Calculated properties

According to MACE-MPA-0 (machine-learned potential), Pb$_2$FeNbO$_6$ [P4/mmm, tetragonal] has an atomic volume of 13.4 Å³/atom.

According to PBE, barium yttrium tantalate (Ba$_2$YTaO$_6$) [Fm$\bar{3}$m, cubic] (-2% uniaxial strain along [110]) has an atomic volume of 15.3 Å³/atom.

At the PET-OMat-S (machine-learned potential) level, Y$_2$Re$_4$GaGeC$_2$ [Amm2, orthorhombic] shows an atomic volume of 16.3 Å³/atom.

At the PBEsol level, PbZnSSe [R3m, rhombohedral] shows an atomic volume of 21.8 Å³/atom.

At the PET-OMat-S (machine-learned potential) level, wurtzite InP [P63mc] (+4.5% uniaxial strain along [0001]) shows an atomic volume of 27.2 Å³/atom. When unstrained InP (F-43m) is measured, the volume is 25.27 Å³/atom (diffraction).

According to PBE, GeSc$_2$SeTe$_3$ [Imm2, orthorhombic] has an atomic volume of 28.5 Å³/atom.

According to r2SCAN, RuNiGe$_4$ [R$\bar{3}$m, rhombohedral] (+1% biaxial strain in the (10-10) plane) has an atomic volume of 16.1 Å³/atom.

According to PET-MAD-S 1.6 (machine-learned potential), AuIn$_3$ [C2/m, monoclinic] (remark: doubtful: it relaxed to a cell whose proportions differ from the given one's by over 8%) has an atomic volume of 24.7 Å³/atom.

According to PBE+D2, ordered Zn$_{0.5}$Cd$_{0.5}$Te [P$\bar{4}$m2, tetragonal] (at 4.5 GPa) has an atomic volume of 28.6 Å³/atom.

According to PET-OMat-S (machine-learned potential), TiPdNi$_2$Si$_4$ [Pm, monoclinic] (-2% biaxial strain in the (001) plane) has an atomic volume of 13.7 Å³/atom.

At the PBEsol level, NaHgBr2 [R-3m] shows an atomic volume of 27.7 Å³/atom.

According to revPBE, HfSi$_3$O$_8$ [R3m, rhombohedral] has an atomic volume of 20.4 Å³/atom.

According to PBEsol, InBPAs [R3m, rhombohedral] has an atomic volume of 19.2 Å³/atom.

At the RPBE level, ordered Hf$_{0.5}$Ti$_{0.5}$O$_2$ [Pnc2, orthorhombic] (+1.2% biaxial strain in the (001) plane) shows an atomic volume of 11.9 Å³/atom.

At the MACE-MPA-0 (machine-learned potential) level, BaCu [Pm$\bar{3}$m, cubic] shows an atomic volume of 31.2 Å³/atom.

According to MACE-MPA-0 (machine-learned potential), VW$_2$ [Fmmm, orthorhombic] (-0.8% biaxial strain in the (001) plane) has an atomic volume of 15.3 Å³/atom.

According to PBEsol, VW2CN2 [Cm] (+1.5% biaxial strain in the (010) plane) has an atomic volume of 9.8 Å³/atom.

At the PBEsol level, InAlO3 [Cm] (-1% biaxial strain in the (001) plane) shows an atomic volume of 11.0 Å³/atom.

According to MACE-MPA-0+D3(BJ) (machine-learned potential), ordered Mg$_{0.2}$Zn$_{0.8}$O [R3m, rhombohedral] (at 10 GPa) has an atomic volume of 11.4 Å³/atom.

According to LAK, TiO2 [P3221] (-0.8% biaxial strain in the (0001) plane) has an atomic volume of 20.0 Å³/atom. Experiment gives unstrained TiO2 (P42/mnm) a volume of 10.41 Å³/atom (diffraction).

At the LDA level, Ba$_2$TiSnO$_6$ [P4/mmm, tetragonal] (-0.75% biaxial strain in the (001) plane) shows an atomic volume of 12.9 Å³/atom.

According to PBEsol, TaSi$_3$C$_2$Ge$_2$ [Cm, monoclinic] has an atomic volume of 14.0 Å³/atom.

According to MACE-MPA-0 (machine-learned potential), TaTe4 [P4/mcc] has an atomic volume of 29.8 Å³/atom. As measured, TaTe4 (P4cc) has a volume of 28.89 Å³/atom (diffraction).

At the vdW-DF-C09 level, Sr2HfZrN4 [C2/m] (+4.5% uniaxial strain along [100]) shows an atomic volume of 14.6 Å³/atom.